First-principles data

Calculations on iron phosphate (FePO$_4$) (Cc) with GGA-PBE yield a cell volume per atom of 17.9 Å³/atom. Experiment gives FePO4 (P3121) a volume of 13.73 Å³/atom (diffraction).
With HSE06, we obtain for CsRb$_2$YF$_6$ (R3) a calculated electronic band gap of 8.32 eV.
Calculations on Tl$_3$LuV$_2$O$_8$ (P-3m1) with r2SCAN+rVV10 yield a shear modulus G of 24 GPa and a Young's modulus of 64 GPa.
With HSE06, we obtain for GeAs$_2$S$_5$ (P2$_1$) a calculated electronic band gap of 3.26 eV.
Calculations on K7Sr2Ni (C2/m) with r²SCAN yield a max. atomic moment of 0.39 μ_B, a μ$_{0M}$ of 0.00 T and an unsigned degree of spin polarisation at E$_F$ of 0.0 %.
With r2SCAN+rVV10, we obtain for Ag$_3$I$_5$ (R-3m) a cell volume per atom of 33.1 Å³/atom.
Calculations on Rh$_2$CrGe (I4/mmm) with r²SCAN yield a crystal density of 10.09 g cm⁻³, an energy above the convex hull of competing phases of -83 meV per atom, a cohesive energy of 5.01 eV atom⁻¹ and an electronic DOS g(E$_F$) of 0.37 per eV per atom.
Calculations on PdSe2Br6 (P-1) with optB86b-vdW yield a calculated electronic band gap of 1.14 eV.
With HSE06, we obtain for KInSe$_2$ (R-3m) a calculated electronic band gap of 2.05 eV. In the lab, KInSe2 (C2/c) shows an optical gap of 2.71 eV (at an unstated temperature, from a Tauc plot of absorption, on a film).
With r²SCAN, we obtain for D019 Fe$_3$Ga a net magnetization of 1.84 μB per atom.
With r²SCAN, we obtain for CALGO (CaGdAlO$_4$) (I4mm) a crystal density of 6.02 g cm⁻³, an energy above the convex hull of competing phases of 5 meV per atom and a cohesive energy of 6.48 eV atom⁻¹.
Calculations on CuMoCl$_4$ (P-1) with r2SCAN+rVV10 yield a cell volume per atom of 21.4 Å³/atom.